MnTi2O5 in Cmcm by r²SCAN+U -> volume 12 Å³/atom
Cu2MgSiS4 in I-42m by r2SCAN -> volume 19 Å³/atom; vs measured: Cu2MgSiS4 (Pmn21): volume = 18.83 Å³/atom (293 K, diffraction)
Ba4La2RuSbO12 in C2/m by r2SCAN -> volume 16 Å³/atom
Li4SrN2 in I41/amd by r2SCAN -> volume 14 Å³/atom
AgCdGaTe3 in Cm by r²SCAN+rVV10 -> volume 32 Å³/atom
Gd2V2O7 in P-1 by r²SCAN+U -> volume 13 Å³/atom
Gd2NiO4 in I4/mmm by r²SCAN+U -> volume 12 Å³/atom
Bi3NF6 in Pbcm by r2SCAN -> volume 15 Å³/atom
molybdenum trioxide (MoO3) in P4/nmm by r2SCAN -> volume 14 Å³/atom; vs measured: MoO3 (Pnma): volume = 12.69 Å³/atom (diffraction)
RbGe3NbO9 in P-6c2 by r2SCAN -> volume 16 Å³/atom; vs measured: volume = 15.52 Å³/atom (diffraction)
γ-MoNi3 by r2SCAN -> volume 12 Å³/atom; vs measured: volume = 11.90 Å³/atom (diffraction)
HgCdTeSe in R3m by r²SCAN+rVV10 -> volume 32 Å³/atom
calcium orthostannate (Ca2SnO4) in Imma by r2SCAN -> volume 15 Å³/atom; vs measured: Ca2SnO4 (Pbam): volume = 13.02 Å³/atom (diffraction)
K4Hf5O12 in P-3m1 by r2SCAN -> volume 14 Å³/atom
1T-germanium diiodide by r²SCAN+rVV10 -> volume 36 Å³/atom; vs measured: GeI2 (P-6m2): volume = 32.94 Å³/atom (diffraction)
LiAg3Ir2O6 in C2/m by r2SCAN -> volume 13 Å³/atom; vs measured: volume = 12.60 Å³/atom (298 K, diffraction)